First-principles data

| compound | space group | system | functional | calculated E<sub>g</sub>^dir [eV] | experiment |
|---|---|---|---|---|---|
| HgMg3S2Te2 | P3m1 | - | r2SCAN | 0.989 | - |
| orthorhombic CsPbBr<sub>3</sub> | - | -0.8% strain applied along the [010] axis | DD-r2SCANH | 4.914 | - |
| orthorhombic CaCO<sub>3</sub> | No. 44 | - | r2SCAN | 5.715 | - |
| SrSnSSe | P4/mmm | - | r2SCAN | 0.215 | - |
| tetragonal ZnSnAs<sub>2</sub> | No. 115 | - | HSEsol | 0.407 | ZnSnAs2 (I-42d): band gap = 0.67 eV |
| tetragonal CdZn<sub>3</sub>Te<sub>4</sub> | No. 115 | - | LDA+U | 1.014 | - |
| MgTlF3 | Pm-3m | at 4 GPa | M06-SX | 5.548 | - |
| orthorhombic Ba<sub>2</sub>WO<sub>5</sub> | No. 62 | ε = +3.6% along [100], all other strain components zero | LDA | 2.837 | unstrained Ba2WO5 (Pnma): band gap = 3.9 eV (powder, UV-vis diffuse reflectance) |
| Cd2Zn4S3Se3 | P3m1 | +0.5% biaxial strain in the (10-10) plane | DD-RSH-CAM | 2.166 | - |
| trigonal MgZnO<sub>2</sub> | No. 156 | - | HSE06 | 3.517 | MgZnO2 (alloy, P63mc): band gap = 4.5 eV (film) |
| double perovskite Sr<sub>2</sub>AlTaO<sub>6</sub> | - | P = 2.5 GPa | DD-PBE0 | 5.773 | - |
| tetragonal SnGeO<sub>2</sub> | No. 99 | (001)-plane biaxial strain: -3% | r2SCAN+rVV10 | 2.036 | - |